Simulation summary

compound; space group; case; experiment; theory; remark; highest Γ-point phonon frequency [cm^-1]
bromargyrite (AgBr); -; under 8 GPa; AgBr (Fm-3m) at ambient pressure: highest zone-centre phonon 79 cm⁻¹ (290 K, far-infrared reflection); PET-OMAD-S (machine-learned potential); without LO-TO splitting; 130
3C-SiC; F4̄3m; -; highest zone-centre phonon 797.5 cm⁻¹ (3C (zinc blende), 292 K, FTIR reflectance); PBEsol; without LO-TO splitting; 789
scheelite-type ZrSiO₄; -; -; highest zone-centre phonon 887 cm⁻¹ (298 K, Raman); PET-OMAD-S (machine-learned potential); without LO-TO splitting; 867
SrAl₂; Fd3̄m; constrained to the LaAl₂ lattice; -; PET-OMAD-S (machine-learned potential); without LO-TO splitting; 324
Ga₂AlAs₃; I4̄m2; -; -; PBEsol; without LO-TO splitting; 372
AlB2-type ZrB₂; -; -0.8% isotropic strain within the (112̄0) plane; -; PET-OMat-S (machine-learned potential); without LO-TO splitting; 771
B₆P; R3̄m; -1.2% isotropic strain within the (0001) plane; -; PBEsol; without LO-TO splitting; 1077
zinc blende ZnS; -; -1.2% isotropic strain within the (001) plane; unstrained ZnS (F-43m): highest zone-centre phonon 276.9 cm⁻¹ (inelastic neutron scattering at room temperature); LDA; without LO-TO splitting; 303
CuZn; Fd3̄m; -; -; PBEsol; without LO-TO splitting; 213
CoPtNiAl₃; P4mm; -; -; SevenNet-l3i5 (machine-learned potential); without LO-TO splitting; 369
HfPdSi; F-43m; -; -; LDA; without LO-TO splitting; 276
hcp Re; P6₃/mmc; +1.2% isotropic strain within the (0001) plane; -; PET-OMAD-S (machine-learned potential); without LO-TO splitting; 150
TiCl₂; Fm3̄m; -; -; PBEsol; without LO-TO splitting; 256
Lu; P63/mmc; -; -; r²SCAN; without LO-TO splitting; 127
BaAuP; P6₃/mmc; -; -; PBEsol; without LO-TO splitting; 214
calcite LuBO3; R-3c; -; -; PBEsol; without LO-TO splitting; 1230
B3 AlAs; -; [001] axis strained uniaxially by +0.8%; unstrained AlAs (zinc blende, F-43m): highest zone-centre phonon 363 cm⁻¹ (Raman); PET-OMAD-S (machine-learned potential); without LO-TO splitting; 350
B2AsSb; P-4m2; +3.6% biaxial strain in the (001) plane; -; PET-MAD-S 1.6 (machine-learned potential); without LO-TO splitting; 659
B2 ScAg; Pm3̄m; -; -; optB86b-vdW; without LO-TO splitting; 166
W₂AgPt; Pmm2; -; -; r²SCAN; without LO-TO splitting; 207
CaZn₂P₂; P3̄m1; under 5 GPa; -; PBEsol; without LO-TO splitting; 322
HfSiC₂; P4̄m2; [100] axis strained uniaxially by -1%; -; PBEsol; without LO-TO splitting; 752
VAlNAs; P3m1; -; -; MACE-MPA-0 (machine-learned potential); "doubtful: it relaxed to a cell whose proportions differ from the given one's by over 8%; without LO-TO splitting"; 620
MgAg₂Al; Fm3̄m; -; -; PBEsol; without LO-TO splitting; 252
Li₂CuSb; F4̄3m; [111] axis strained uniaxially by +1%; -; PBEsol; without LO-TO splitting; 367
δ-WC; -; -; -; PBEsol; without LO-TO splitting; 623
beta1-Ni₃Si; -; uniaxial [111] strain of +1.6%, laterally clamped; -; PBEsol; without LO-TO splitting; 330
α-Ta₂C; -; -; -; PBEsol; without LO-TO splitting; 667
CrB-type CaSi; -; -; CaSi (Cmcm): highest zone-centre phonon 355.9 cm⁻¹ (film, micro-Raman at room temperature); PBEsol; without LO-TO splitting; 383
CaF₂; Fm3̄m; -3% isotropic strain within the (001) plane; unstrained CaF2 (fluorite, Fm-3m): highest zone-centre phonon 323 cm⁻¹ (single crystal, 300 K, Raman spectroscopy); PBEsol; without LO-TO splitting; 356
InAl₂P₃; I4̄m2; -; -; PBEsol; without LO-TO splitting; 428
B1 LaS; -; -0.8% isotropic strain within the (001) plane; -; PBEsol; without LO-TO splitting; 279